crystal, space group, case, functional, remark, result, lab value
HfGeO4, "P-4m2, #115", -, GW (G0W0@PBE), -, calculated E_g 2.16 eV, -
VAsBr, Cmmm, at 2 GPa, GGA-PBEsol, -, average volume per atom 20.1 Å³/atom, -
GaAlN2, P3m1, P3m1 order with 25% unlike pairs, PET-OMAD-S (machine-learned potential), -, average volume per atom 10.9 Å³/atom, -
MgZn3O4, I-42m, +3% biaxial strain in the (100) plane, HSE06@PBE, -, calculated E_g 2.84 eV, "Mg0.25Zn0.75O (alloy, wurtzite, P63mc): band gap 3.8 eV (film, 300 K, optical absorption)"
Al2AsSb, P-4m2, P222 order, RPBE, doubtful: it includes the strain energy of another functional's geometry, relative energy E_rel (reference: P-4m2 ordering) -0.010 meV per atom, -
B2 TiRu, -, -, AM05, -, average volume per atom 14.1 Å³/atom, volume 14.47 Å³/atom (diffraction)
WSSe, -, "2D form, ε_biax = +3% in plane", Stillinger-Weber (force field), -, elastic strain energy 23.87 meV per atom; mean normal membrane stress (tension positive) 4.005 N/m, -
2H-LiNbS2, -, -, GGA-PBEsol, -, lowest zone-center optical phonon frequency (negative if imaginary) 61.71 cm^-1, -
ordered In0.5Ga0.5Se0.75Te0.25, -, "2D form, ε_biax = +0.75% in plane", MACE-MPA-0+D3(BJ) (machine-learned potential), -, elastic strain energy 0.880 meV per atom; mean normal membrane stress (tension positive) 0.541 N/m, -
ordered Hf1.5Ti0.5NbN3, "C2/m, #12", -3% [001] uniaxial strain, r²SCAN, -, distance from hafnium to the furthest atom in its first coordination sphere 2.231 angstrom; mean transverse normal strain 0.822 %, -
GeSb2Se4, "I-4m2, #119", under an applied pressure of 4 GPa, LDA, -, volumetric change -5.607 %, -
ordered Hf0.5Zr0.5O2, "P21/c, #14", -, mBJ, -, calculated lowest direct bandgap 4.875 eV, -
LaAgOSe, "I41md, #109", under an applied pressure of 6 GPa, GGA-PBEsol, -, calculated E_g 0.43 eV, -
NbMoN2, P-3m1, -1% uniaxial strain along [0001], GGA-PBE, -, density of states within about 0.2 eV of the Fermi energy 0.382 states/eV per atom, -
ordered Cd0.25Zn0.75Te, "P-4m2, #115", -, PET-MAD-S 1.6 (machine-learned potential), -, enthalpy of formation -0.58 eV atom⁻¹, -
Ge3Si2C3, "P3m1, #156", -, RPBE, -, calculated E_g 0.00 eV, -
FeCo3, "Pm-3m, #221", -, EAM (force field), -, Hill shear modulus 50.41 GPa; VRH Young's modulus 136.9 GPa; stiffness matrix element C11 184.7 GPa; stiffness matrix element C12 149.0 GPa; stiffness matrix element C44 97.74 GPa; polycrystalline Poisson's ratio ν (Hill average) 0.358, -
MnTi2SnO6, "R3, #146", "(0001) biaxial strain, ε_∥ = +2%, ε_⊥ = 0", GGA-PBEsol, -, avg. NN distance r_NN 1.969 angstrom; min. Ti–1NN distance 1.864 angstrom; distance from titanium to the furthest atom in its first coordination sphere 2.135 angstrom, -
rutile GeO2, P42/mnm, -, GGA-PBEsol, -, total-energy difference E − E_P3221 -82.15 meV per atom, -
CuPt-ordered In0.5Ga0.5P, "R3m, #160", biaxially strained by +1% in the (0001) plane, LDA, -, elastic strain energy 2.363 meV per atom; half-trace of the in-plane stress tensor (compression negative) 1.623 GPa, -
NbNO, "I41md, #109", under an applied pressure of 4 GPa, PBE0@PBE, -, calculated E_g 3.05 eV, NbNO (P21/c): band gap 2.1 eV (film)
ordered NbMoS2.5Se1.5, -, "2D form, ε_biax = +2% in plane", GFN1-xTB (tight binding), -, density of states within about 0.2 eV of the Fermi energy 0.918 states/eV per atom; elastic strain energy 6.986 meV per atom; mean normal membrane stress (tension positive) 1.512 N/m, -
ordered Cd0.5Hg0.5S, "P3m1, #156", +1% [0001] uniaxial strain, Stillinger-Weber (force field), without LO-TO splitting, highest optical phonon frequency at Γ 369 cm^-1, -
TaCrN2, "P4/mmm, #123", "(001) biaxial strain, ε_∥ = +4.5%, ε_⊥ = 0", GGA-PBEsol, -, density of states within about 0.2 eV of the Fermi energy 0.458 states/eV per atom; mean Fermi velocity ⟨v_F⟩ 6.059 10⁵ m/s; spin polarisation near the Fermi level 14.89 %; maximum local spin moment 2.617 μB; elastic strain energy 74.73 meV per atom; half-trace of the in-plane stress tensor (compression negative) 23.99 GPa, -
ordered Mg0.2Cd0.4Zn0.4O, "C2/m, #12", -1.5% [100] uniaxial strain, GGA-PBE, -, effective mass of electrons 0.16 m_e, -
WSeTe, -, sheet, r²SCAN, -, calculated lowest direct bandgap 1.456 eV, -
nickeline (NiAs), -, initial symmetry P63/mmc, r²SCAN, doubtful: it includes the strain energy of another functional's geometry, total-energy difference E − E_Cmc21 3.22 meV per atom, -
HfZr5C3N3, "Cm, #8", -, PET-OMAD-S (machine-learned potential), -, enthalpy of formation -1.52 eV atom⁻¹, -
LiC, Immm, -, GGA-PBEsol, -, calculated E_g 3.15 eV, -
ordered InSe0.5S0.5, "P-6m2, #187", biaxially strained by +3% in the (0001) plane, PBE+D3(BJ), -, elastic strain energy 11.03 meV per atom; half-trace of the in-plane stress tensor (compression negative) 2.156 GPa, -
LaScF6, P2/m, -, GGA-PBE, doubtful, directionally averaged hole effective mass (harmonic mean) 5.491 m_e, -
Ga3Al2P3As2, R3m, +4.5% shear strain between [0001] and [1-100], GGA-PBEsol, -, directionally averaged hole effective mass (harmonic mean) 0.225 m_e; elastic strain energy 5.287 meV per atom; shear stress σ_s 1.750 GPa, -